Simulation summary

Crystal & Space group & Case & Theory & Remark & Result & measured \\
\hline
InBN2 & P3m1 & - & LDA & - & atomic volume 10.0 Å³ per atom & - \\
zinc germanium dinitride & P3m1 & - & PET-OMAD-S (machine-learned potential) & without LO-TO splitting & ω_max(Γ) 760 cm-1 & ZnGeN2 (Pna21): highest zone-centre phonon = 785.9 cm⁻¹ (single crystal, polarized micro-Raman) \\
Cu4In3Sn & Pmm2 & - & PBE & - & cell parameter a 3.557 Å; b lattice parameter 4.151 Å; c 9.960 Å; ρ 8.101 g/cm3; average distance from each atom to its closest neighbor 2.658 Å; shortest center-to-vertex distance in the Sn coordination polyhedron 2.767 Å & - \\
Ga2AlP3 & Imm2 & - & PET-OMAD-S (machine-learned potential) & - & atomic volume 20.2 Å³ per atom & - \\
SbTaN2O & Fmmm & - & PBEsol & - & formation energy -0.87 eV atom⁻¹ & - \\
BaPbTi2O6 & Amm2 & - & PBE & doubtful & hole eff. mass (directional harmonic avg.) 0.931 m0 & - \\
SnSiO4 & P2 & - & vdW-DF-cx & - & computed min. direct gap 2.123 eV & - \\
GeTiCSn & P3m1 & - & PET-OMAD-S (machine-learned potential) & - & atomic volume 18.2 Å³ per atom & - \\
Ta3Nb3Si4 & Amm2 & +1.6% biaxial strain in the (001) plane, other dimensions held & r²SCAN & - & N(E) within ~0.2 eV of EF 0.587 states/eV per atom; strain energy 11.81 meV atom⁻¹; mean in-plane stress σ∥ (positive = tensile) 7.283 GPa & - \\
MgPb3O4 & I4mm & +1.5% biaxial strain in the (001) plane & GLLB-SC & - & conduction-band effective mass 0.49 m0 & - \\
trigonal Te & P3121 & - & r2SCAN+D3(BJ) & without LO-TO splitting & ω_max(Γ) 138 cm-1 & highest zone-centre phonon = 140 cm⁻¹ (trigonal, 300 K, Raman scattering) \\
h-boron nitride & - & +1.5% uniaxial strain along [1-100], other dimensions held & LDA & doubtful & hole eff. mass (directional harmonic avg.) 1.015 m0 & - \\
magnesium germanium nitride & R-3m & -1.6% uniaxial strain along [0001] & PBE & - & low-frequency dielectric constant 23.2 & - \\
Nb3Si & Pm-3m & - & r²SCAN & - & lowest Γ-point phonon frequency excluding acoustic modes (imaginary reported as negative) 210.3 cm-1 & - \\
ZrTaN2 & P4/mmm & - & MACE-MPA-0 (machine-learned potential) & - & atomic volume 11.6 Å³ per atom & - \\
NaYF4 & R-3m & - & PBEsol & - & ρ 3.785 g/cm3; average distance from each atom to its closest neighbor 2.247 Å; cell parameter a 3.892 Å; c 18.85 Å; average nearest-neighbor distance at the 6-coordinate Na site 2.462 Å & NaYF4 (β, fluorite structure, Fm-3m): density = 3.87 g/cm³ (298 K) \\